Calculated properties

## Ba3Ti2PbO9 (space group Amm2), at 4 GPa
GGA-PBE results
d_max from Pb to its first coordination shell: 2.173 Å
volume strain εV: -3.296 %

## aluminum nitride (AlN), two-dimensional (2D) nanosheet
GGA-PBEsol results
mean nearest-neighbour distance: 1.799 Å
separation of the outermost nuclei along the surface normal: 0.000 Å
a-axis length: 3.116 Å
average distance from the Al site to its 3 nearest neighbors: 1.799 Å

## tantalum pentoxide (Ta2O5) (space group Pbam), -2% (001) biaxial strain
GGA-PBEsol results
strain energy: 3.939 meV per atom
average in-plane stress (tensile positive): -1.539 GPa

## 3R-gallium selenide
PET-OMAD-S+D3(BJ) (machine-learned potential) results
atomic volume: 22.9 Å3/atom
experimental value: GaSe (P63/mmc): volume 24.13 Å³/atom (diffraction)